DFT results

We ran PET-OMat-S (machine-learned potential) on W2Ru5Ni (Amm2) and found that its frequency of the lowest Γ-point optical mode (negative values denote imaginary frequencies) is 91.36 cm^-1.
When rhombohedral CS14 (R-3m, no. 166) (at 4.5 GPa) is calculated with PBEsol+D3(BJ), the mean atomic volume is 19.0 A^3/atom. In experiments on CS14 (R-3m) at ambient pressure, the volume is 25.30 Å³/atom (diffraction).